First-principles data

## CaTlBi$_2$ (space group P4/mmm, #123)
DFT-r2SCAN results
bulk modulus: 41 GPa

## ordered HgSe$_{0.5}$S$_{0.5}$ (space group R3m, #160)
r2SCAN+rVV10 results
density: 7.80 g/cm³
energy above competing phases: 40 meV/atom
cohesive energy: 2.02 eV/atom
states at Fermi level: 0.01 per eV per atom

## BiGeTe$_3$ (space group P$\bar{3}$1m, #162)
r2SCAN+rVV10 results
mean electron mass: 0.20 m_e

## In$_2$O$_3$ (space group Pbcn, #60)
r2SCAN+rVV10 results
energy of formation: -1.88 eV/atom
lab value: In2O3 (C-M2O3 type, Ia-3): formation enthalpy = -926 kJ/mol (298 K)

## Bi$_4$As$_2$S$_3$ (space group P$\bar{3}$m1, #164)
rev-vdW-DF2 results
net moment: 0.00 μB/atom

## Tl$_2$MnCl$_4$ (space group P2$_1$/m, #11), (10$\bar{2}$) surface
r2SCAN+rVV10 results
remark: perhaps lowered by a distortion
surface energy: 0.22 J/m2

## Cd3Se2S (space group Cc), interstitial N
r2SCAN+rVV10, against HSE06's band edges results
defect's donor level, below the conduction-band bottom: 0.59 eV
defect's deepest level, from the nearer band edge: 0.59 eV

## MgZr$_2$N$_3$ (space group Pnma, #62), (010) surface
DFT-r2SCAN results
work function: 2.34 eV

## V$_2$Mo$_2$C$_3$ (space group C2/m, #12)
DFT-r2SCAN results
lowest plasma frequency of any direction: 3.39 eV
highest plasma frequency of any direction: 5.28 eV
plasma frequency along a: 3.42 eV
plasma frequency along b: 5.28 eV
plasma frequency along c: 3.68 eV
root-mean-square Fermi velocity: 3.79 10⁵ m/s

## Ta$_5$GaSn$_2$ (space group I4/mcm, #140), (100) surface
DFT-r2SCAN results
adsorption energy of H by r2SCAN: -1.334 eV

## MgCo (space group Fd$\bar{3}$m, #227), (111) surface
RPBE results
adsorption energy of O by RPBE: -1.514 eV

## Gd (space group R$\bar{3}$m, #166), (01$\bar{1}$5) surface
DFT-r2SCAN results
work function: 3.38 eV
lab value: Gd (hcp, P63/mmc): work function = 3.1 eV

## Hf4TaC5 (space group R-3m), neutral C vacancy
DFT-r2SCAN results
change of the net moment by a vacancy: 0.00 μB

## NpCoPt (space group Imma, #74)
DFT-r2SCAN results
largest atomic moment: 3.85 μB
magnetisation: 0.65 T
size of the spin polarisation at Fermi level: 83 %
lead of parallel spins over the best other order: -52 meV per magnetic atom

## Dy2PbN (space group P6_3/mmc, No. 194)
DFT-r2SCAN results
volume: 21.1 Å³/atom

## YBiO$_3$ (space group R3c, #161), start: r²SCAN
G0W0 from r2SCAN results
least direct gap by G0W0 from r2SCAN: 4.93 eV
excess of the least direct gap over the band gap by G0W0 from r2SCAN: 0.27 eV
lab value: YBiO3 (defective fluorite-type cubic, Fm-3m): smallest direct gap = 3.6 eV (film, spectroscopic ellipsometry and optical transmission)

## LuRuB$_2$ (space group Pnma, #62), (210) surface
DFT-PBEsol results
surface energy: 2.50 J/m2

## FeCo$_5$Ga$_6$ (space group Immm, #71)
DFT-r2SCAN results
bulk modulus: 161 GPa

## SrZrO3 (space group Cmcm)
DFT-r2SCAN results
energy of formation: -3.60 eV/atom
lab value: SrZrO3 (Pnma): formation enthalpy = -1767.3 kJ/mol (298 K)

## RuO$_4$ (space group P$\bar{4}$3n, #218), (110) surface
r2SCAN+rVV10 results
surface energy: 0.21 J/m2

## Ba24Cr7O44(SeO4) (space group Cm)
DFT-HSE06 results
calculated band gap with spin-orbit coupling: 1.87 eV

## CuBi (space group Pmma, #51)
r2SCAN+rVV10 results
net moment: 0.00 μB/atom

## LiPdSb (space group P6$_3$/mmc, #194)
DFT-PBEsol results
volume: 17.4 Å³/atom

## Al2Ge2O7 (space group P-31m)
DFT-HSE06 results
calculated band gap: 5.82 eV